r²SCAN gives Ga2Si2O7 in C2/m an average volume per atom of 10.4 Å^3/atom.
PBEsol gives cubic MgCaCs2F6 in No. 225 a total (electronic + ionic) dielectric constant of 7.6.
HSE06 gives wolframite-type magnesium molybdate a calculated band gap of 3.96 eV. Experiment gives MgMoO4 (C2/m) an optical gap of 4.97 eV (the energy at which the edge's Urbach tails converge, from 100 to 500 K, by optical absorption, on a single crystal).
PBEsol predicts that A-type yttria in No. 164 (remark: without LO-TO splitting) has a maximum zone-center phonon frequency (no LO-TO splitting) of 505 1/cm. When Y2O3 (Ia-3) is measured, the highest zone-centre phonon is 592 cm⁻¹ (powder, Raman).